Q: What does optB86b-vdW give for 2-manganese tetraphosphide?
A: The net spin moment is 0.0 μB per atom.

In the lab, MgS (Fm-3m) shows a volume of 17.61 Å³/atom (diffraction).
Q: What does DFT-PBEsol give for rock-salt MgS (Fm-3m)?
A: The V/N is 17 Å³/atom.

When GaNb4S8 (F-43m) is measured, the volume is 19.15 Å³/atom (50 K, diffraction).
Q: What does DFT (r2SCAN) give for GaNb4S8 (F-43m)?
A: The V/N is 19 Å³/atom.

Q: What does rVV10 give for CuSCN (copper(I) thiocyanate) (Pbca)?
A: The formation energy is 0.1 eV per atom.